First-principles data

- layered alpha-AlLiO2: PBEsol lowest optical phonon at the zone centre (negative if imaginary) 256.7 cm⁻¹, mean electronic relative permittivity 3.113
- Au2CuZr6 [C2/m]: SevenNet-0 (machine-learned potential) lowest optical phonon at the zone centre (negative if imaginary) 55.15 cm⁻¹
- GaAlN2 [P4/mmm], +1.6% biaxial strain in the (001) plane, other dimensions held: PBEsol lowest optical phonon at the zone centre (negative if imaginary) 205.4 cm⁻¹, mean electronic relative permittivity 6.751, long-wavelength refractive index (mean over directions) 2.598 [measured: Al0.5Ga0.5N (alloy, P63mc): electronic permittivity = 4.4 (film, in the basal plane, infrared ellipsometry)]
- PbSeTeZn [P3m1]: PBE lowest optical phonon at the zone centre (negative if imaginary) 22.32 cm⁻¹
- N2RuSr [P4/nmm]: optB88-vdW lowest optical phonon at the zone centre (negative if imaginary) 85.50 cm⁻¹
- FeSe [P4/nmm], +1.5% uniaxial strain parallel to [110]: rev-vdW-DF2 (remark: doubtful) lowest optical phonon at the zone centre (negative if imaginary) 141.9 cm⁻¹
- In4S5Se [C2], +1% strain along [100], no Poisson relaxation: LDA lowest optical phonon at the zone centre (negative if imaginary) 59.18 cm⁻¹
- Ga3InSSe3 [P3m1], +3% uniaxial strain parallel to [1-100]: PBE+D3(BJ) lowest optical phonon at the zone centre (negative if imaginary) 19.77 cm⁻¹
- BaSnNb2O6 [P4/mmm]: MACE-MPA-0 (machine-learned potential) lowest optical phonon at the zone centre (negative if imaginary) -36.50 cm⁻¹
- LaAgOSe [P3m1]: r2SCAN+D3(BJ)-ATM lowest optical phonon at the zone centre (negative if imaginary) 40.56 cm⁻¹
- NaS2Sm [P4/mmm]: PET-OMat-S (machine-learned potential) lowest optical phonon at the zone centre (negative if imaginary) 68.11 cm⁻¹
- N2OSiTi [Cc], +1% uniaxial strain parallel to [001]: SevenNet-0 (machine-learned potential) lowest optical phonon at the zone centre (negative if imaginary) 124.8 cm⁻¹
- HfS4Zr [P-4m2]: PBEsol lowest optical phonon at the zone centre (negative if imaginary) -63.37 cm⁻¹
- RuFeSi4 [R-3m]: MACE-MPA-0 (machine-learned potential) lowest optical phonon at the zone centre (negative if imaginary) 99.12 cm⁻¹
- BiAlSe2Te [R3m]: PET-MAD-S 1.6+D3(BJ) (machine-learned potential) lowest optical phonon at the zone centre (negative if imaginary) 34.71 cm⁻¹
- Ag3Bi2Ca3P [P-6]: LDA lowest optical phonon at the zone centre (negative if imaginary) 51.87 cm⁻¹
- MgN2Si [R3m]: LDA lowest optical phonon at the zone centre (negative if imaginary) 205.1 cm⁻¹
- α-quartz GeO2 [P3221]: PBE lowest optical phonon at the zone centre (negative if imaginary) 110.3 cm⁻¹, mean electronic relative permittivity 3.125, long-wavelength refractive index (mean over directions) 1.768, birefringence (extraordinary less ordinary index) 0.031 [measured: refractive index = 1.735 (quartz), size of the birefringence = 0.04 (hexagonal); GeO2 (P42/mnm): electronic permittivity = 4.1 (in the basal plane)]
- Ag2InScF6 [Fm-3m]: PET-MAD-S 1.6 (machine-learned potential) lowest optical phonon at the zone centre (negative if imaginary) -112.1 cm⁻¹
- AlIn3NSb3 [R3m]: PET-OMat-S+D3(BJ) (machine-learned potential) lowest optical phonon at the zone centre (negative if imaginary) 42.25 cm⁻¹
- AgBiF4 [R-3m], keeping the NaBiF4 lattice: LDA lowest optical phonon at the zone centre (negative if imaginary) 39.24 cm⁻¹, mean electronic relative permittivity 3.613, long-wavelength refractive index (mean over directions) 1.901, birefringence (extraordinary less ordinary index) 0.076
- alpha-Zr [P63/mmc]: PBEsol lowest optical phonon at the zone centre (negative if imaginary) 66.37 cm⁻¹
- CaO2Sr [R-3m]: CHGNet 0.3.0 (machine-learned potential) lowest optical phonon at the zone centre (negative if imaginary) 104.1 cm⁻¹
- AlAs4Ga2Y [Pm]: MACE-MPA-0 (machine-learned potential) lowest optical phonon at the zone centre (negative if imaginary) 14.15 cm⁻¹
- AlAuSn2 [P-3m1]: PET-MAD-S 1.6 (machine-learned potential) lowest optical phonon at the zone centre (negative if imaginary) 80.42 cm⁻¹
- Al3As2Sb [P3m1], (10-10) plane strained biaxially by +1.5%: r2SCAN lowest optical phonon at the zone centre (negative if imaginary) 58.31 cm⁻¹
- wurtzite CdS: WC lowest optical phonon at the zone centre (negative if imaginary) 41.34 cm⁻¹
- InSe [Pnnm]: PET-MAD-S 1.6 (machine-learned potential) (remark: doubtful: it relaxed to a cell whose proportions differ from the given one's by over 8%) lowest optical phonon at the zone centre (negative if imaginary) 37.09 cm⁻¹
- Co4FeNi3 [P-4m2]: PET-OMat-S (machine-learned potential) lowest optical phonon at the zone centre (negative if imaginary) 157.2 cm⁻¹
- O6Pb2SnTa [P4/mmm]: MACE-MPA-0 (machine-learned potential) lowest optical phonon at the zone centre (negative if imaginary) -117.1 cm⁻¹
- Al3As5Ga2 [I-4m2], (001) plane strained biaxially by +0.8%: PBE lowest optical phonon at the zone centre (negative if imaginary) 55.74 cm⁻¹
- Si2TaZr [P4/mmm]: PET-OMat-S (machine-learned potential) lowest optical phonon at the zone centre (negative if imaginary) 48.06 cm⁻¹